Computed values

Calculations on zinc-blende AlAs (F-43m) with G0W0 with spin-orbit coupling yield a calculated band gap of 2.35 eV. Measurements on AlAs (F-43m) find a band gap of 2.16 eV (approximate).
With r2SCAN+rVV10, we obtain for HgRhTl3 (C2/m) a shear modulus of 13 GPa and a Young's modulus of 35 GPa.
Calculations on InO4V-I with r²SCAN yield an electronic permittivity by r2SCAN of 3.85.
With r²SCAN, we obtain for orthorhombic GeSr2 (Pnma) (element: Ge) a mean screening shift of Ge 3d5/2 of -0.08 eV.
Calculations on orthorhombic GdInO3 (temperature: 300) with Boltzmann equation in r2SCAN yield a mean width of the phonons, as a share of their frequency, in r2SCAN at 300 K of 7.3 % and a share of the lattice thermal conductivity that is tunnelling between modes in r2SCAN at 300 K of 33.48 %.
With phonons alone in r2SCAN, at 300 K, we obtain for CdInNa2 (F-43m) (spin-orbit: if heavy) a phonon-limited resistivity at 300 K of 16.41 μΩ cm and a mean free path of electrons at 300 K in r2SCAN, with any correction for spin-orbit coupling of 10.1 nm.
With r²SCAN, we obtain for Cu2GaS3 (Cc) a free path beyond which half of the heat is carried at 300 K by the Boltzmann equation in r2SCAN of 246.4 nm and a share of the heat-carrying phonons' scattering that is by four-phonon collisions at 300 K by the Boltzmann equation in r2SCAN of 15.0 %.
Calculations on Ta8W (I4/mmm) with r²SCAN yield a net magnetic moment of 0.00 μB per atom.
Calculations on N2ScTi (R-3m) (spin-orbit: if heavy) with phonons alone in r2SCAN, at 300 K yield a phonon-limited resistivity at 300 K of 15.26 μΩ cm and a mean free path of electrons at 300 K in r2SCAN, with any correction for spin-orbit coupling of 6.8 nm.
With an independent-particle absorption spectrum (r2SCAN, shifted to G0W0's gap), we obtain for BeCd4Se5 (I-4) a limiting solar efficiency of a film 30 nm thick of 4.54 %, a calculated height of the onset of absorption above the band gap of 0.03 eV, a birefringence at 589 nm of 0.008 and a refractive index at 589 nm of 2.64.
Calculations on Ag2In2S3Te (C2) with AMSET without the carriers' screening of phonons (r2SCAN's bands fitted to HSE06's, with spin-orbit coupling) yield a share of polar phonons in the pure crystal's scattering of holes at 600 K of 91 %, a ratio of the best axis's peak power factor with holes at 600 K by AMSET to the worst axis's at that doping of 1.1, a peak power factor with holes at 600 K by AMSET along the best axis of 6.3 μW/(cm K²), a conductivity with 10¹⁹ holes per cm³ at 600 K by AMSET of 9 S/cm and a mobility with 10¹⁹ holes per cm³ at 600 K by AMSET of 6 cm²/(V s).
Calculations on Nb2O9Sr4 (P6_3/m) with r2SCANh yield a calculated least direct gap of 5.34 eV, a calculated band gap with spin-orbit coupling of 5.25 eV, a density of 4.83 g/cm³ and an energy above competing phases of -6 meV/atom.
Calculations on C2TaY (R-3m) with Eliashberg theory (on r2SCAN's linear response, with PBEsol's spin-orbit correction) yield a Sommerfeld coefficient γ in r2SCAN, with any correction for spin-orbit coupling of 1.69 mJ/(mol K²), a superconducting temperature by anisotropic Eliashberg theory in r2SCAN, with any correction for spin-orbit coupling of 0.2 K, an electron-phonon coupling λ of 0.36, a superconducting temperature by isotropic Eliashberg theory in r2SCAN, with any correction for spin-orbit coupling of 0.1 K, a London penetration depth without defects in r2SCAN, with any correction for spin-orbit coupling of 73 nm and a coherence length without defects in r2SCAN, with any correction for spin-orbit coupling of 4910 nm.
Calculations on wurtzite CdSe (P6_3mc) with AMSET without the carriers' screening of phonons (r2SCAN's bands fitted to HSE06's, with spin-orbit coupling) yield a mobility of electrons at 300 K by AMSET of 418 cm²/(V s), a peak power factor with electrons at 300 K by AMSET of 2.5 μW/(cm K²), a Seebeck coefficient with 10¹⁹ electrons per cm³ at 300 K by AMSET of -80 μV/K, a peak figure of merit with electrons at 300 K for an assumed lattice of 0.07, a mobility of electrons at 300 K by AMSET along the second-best axis of 409 cm²/(V s) and a rate at which polar phonons scatter electrons in the pure crystal at 300 K of 34.1 per ps. When CdSe (P63mc) is measured, the electron mobility is 650 cm²/(V s) (295 K).
With HSE06, we obtain for BaCs2O6Te2 (R-3m) a calculated least direct gap of 4.84 eV.
With r2SCAN+rVV10, harmonic, we obtain for ordered ZnTe0.25Se0.75 (R3m) a lowest phonon among the waves that double the cell (negative if imaginary) by r2SCAN of 24 cm⁻¹, a highest phonon at Γ without the LO shift by r2SCAN of 239 cm⁻¹, a lowest optical phonon at Γ (negative if imaginary) by r2SCAN of 38 cm⁻¹, a mean phonon frequency by r2SCAN of 148 cm⁻¹, a zero-point energy by r2SCAN of 27.5 meV per atom and a ratio of the lowest phonon gap's upper edge to its lower (1 if there is no gap) by r2SCAN of 1.